Computed values

compound & space group & theory & average volume per atom [A^3/atom] & experiment \\
\hline
Ti4Ni2La3Ca5N12 & Amm2, No. 38 & r2SCAN meta-GGA & 14.7 & - \\
Ru2VO7 & P2/c & r2SCAN+rVV10 & 10.3 & - \\
Fe3Ni3LiO8 & R-3m, No. 166 & r2SCAN meta-GGA & 9.2 & - \\
Cd4TeSeS2 & I-42m, No. 121 & r2SCAN+rVV10 & 28.1 & - \\
Fe3SbO6 & P-3 & r2SCAN+U+rVV10 & 14.1 & - \\
Sc2Ga3N5 & P63/mmc & r2SCAN meta-GGA & 11.9 & - \\
RuCo3Lu4O14 & R-3m, No. 166 & r2SCAN+U & 10.7 & - \\
FeSi3 & Pm-3m & r2SCAN meta-GGA & 13.2 & - \\
CrZrCa2C2N2 & P63/mmc, No. 194 & r2SCAN meta-GGA & 12.6 & - \\
CdGeN2 (cadmium germanium nitride) & P41212, No. 92 & r2SCAN+rVV10 & 13.4 & - \\
Zn3Fe3As4 & P-6m2, No. 187 & r2SCAN+rVV10 & 17.0 & - \\
Fe3Ga5O12 & R3 & r2SCAN meta-GGA & 9.8 & - \\
Ca7Pm5Tl2Sn2N4 & P2/m & r2SCAN+rVV10 & 23.7 & - \\
Mg2RuIn2 & Pn-3m & r2SCAN meta-GGA & 23.4 & - \\
WFe2Cu2S5 & Cmcm, No. 63 & r2SCAN+rVV10 & 16.4 & - \\
Pt3CTe & Pm, No. 6 & r2SCAN+rVV10 & 17.9 & - \\
Al2CO (aluminum monoxycarbide) & R-3m, No. 166 & r2SCAN meta-GGA & 9.9 & - \\
Zr2CuO5 & P212121, No. 19 & r2SCAN meta-GGA & 12.3 & - \\
GeS2 (germanium disulfide) & I-4, No. 82 & r2SCAN+rVV10 & 33.1 & GeS2 (I-42d): volume 22.88 Å³/atom (diffraction) \\
CaAs2 & P21/m, No. 11 & r2SCAN meta-GGA & 23.1 & - \\
FeGa2S5 & Pmn21 & r2SCAN+rVV10 & 18.3 & - \\
YLiCs2F6 & Fm-3m, No. 225 & r2SCAN meta-GGA & 17.0 & - \\
MoB4 (molybdenum tetraboride) & P63/mmc, No. 194 & r2SCAN meta-GGA & 8.2 & - \\
AlSr2SbO5 & P21, No. 4 & r2SCAN meta-GGA & 15.2 & - \\
W2TiO6 & P42/mnm, No. 136 & r2SCAN+U & 11.3 & - \\
Be8Fe4Ti & I4/mmm, No. 139 & r2SCAN meta-GGA & 9.5 & - \\
Tl8BaSnTe6 & I4/m & r2SCAN+rVV10 & 33.5 & - \\
Mo12CoMg11O48 & C2, No. 5 & r2SCAN+U & 36.0 & - \\
SnBaSb2S6 & C2/c, No. 15 & r2SCAN meta-GGA & 27.9 & - \\
CuNi3Co3 & P6/mmm, No. 191 & r2SCAN meta-GGA & 11.1 & - \\
ReWC2 & Imm2, No. 44 & r2SCAN meta-GGA & 10.2 & - \\
MnFeO2(OH) & P-3m1 & r2SCAN+U+rVV10 & 10.2 & - \\